Computed values

ScGaAl6N8 (space group C2/m), +0.75% biaxial strain in the (100) plane | DFT-PBEsol | longest distance from Ga to its first shell of neighbours 2.113 Å | strain normal to the (100) plane -0.571 %
BaMnSb2 (space group I4/mmm), -0.75% uniaxial strain along [110] | DFT-HSE06 | largest spin moment on one atom 4.335 μB [measured: BaMnSb2 (I4/mmm): ordered moment = 3.95 μB (for Mn, at 4 K, by neutron diffraction, on a single crystal)]
NbTaC (space group P3m1, no. 156) | DFT-PBEsol | density of states within about 0.4 eV of the Fermi level 0.382 states/eV per atom
Bi₂Te₃ (space group R-3m, no. 166) | PBE0@PBE | theoretical band gap 0.98 eV [measured: band gap = 0.13 eV (rhombohedral tetradymite, earlier experiments)]
PbMgSe₂ (space group P3m1, no. 156) | DFT (LDA) | lowest optical phonon at the zone centre (negative if imaginary) 16.01 cm⁻¹ | mean electronic relative permittivity 7.194
Zr₂SnSrO₆ (space group Pmm2, no. 25) | DFT (LDA) | theoretical smallest direct gap 3.084 eV
Na₆CSe (space group Pmmm, no. 47) | PET-OMAD-S (machine-learned potential) | formation energy 0.18 eV/atom
ordered In₀.₂Al₀.₈N (space group R3m, no. 160), at the lattice parameters of InGa₄N₅ | LAK | electron effective mass 0.29 m_e
Li₈S₃O (space group Pm-3m, no. 221), under biaxial strain of +1.5% in the (001) plane | PBEsol+D3(BJ) | volume 13.1 Å³/atom
tetragonal BiOBr (space group P4/nmm) | optB88-vdW | theoretical smallest direct gap 2.268 eV [measured: smallest direct gap = 3.0 eV (293 K, optical absorption)]
NiPdCoMn (space group Pmmm, no. 47) | DFT-r2SCAN | density of states within about 0.2 eV of the Fermi level 0.533 states/eV per atom | mean Fermi velocity 4.624 10⁵ m/s | spin polarisation near the Fermi level -49.25 % | largest spin moment on one atom 3.817 μB
ordered Hf₀.₇₅Ti₀.₂₅N (space group P2₁/m, no. 11), under biaxial strain of -2.4% in the (100) plane | PET-OMat-S (machine-learned potential) | energy relative to the unstrained cell 20.34 meV/atom | mean in-plane stress, positive in tension -12.60 GPa
Hf₂LaKO₆ (space group Pmm2, no. 25) | mBJ (remark: doubtful) | hole mass (harmonic mean over directions) 2.323 m_e
rocksalt TmAs (space group Fm-3m, no. 225) | DFT-PBEsol | density 8.695 g/cm³ | mean distance to the nearest neighbour 2.856 Å | lattice constant a 5.711 Å | mean distance from the As site to its 6 nearest neighbours 2.856 Å [measured: a = 5.711 Å (NaCl type)]
HfTi₂CN₂ (space group P3m1, no. 156), under biaxial strain of +2% in the (0001) plane | DFT (LDA) | theoretical band gap 0.00 eV
SnSi₂CGe₂ (space group P3m1, no. 156) | PET-OMat-S (machine-learned potential) | lowest optical phonon at the zone centre (negative if imaginary) 34.69 cm⁻¹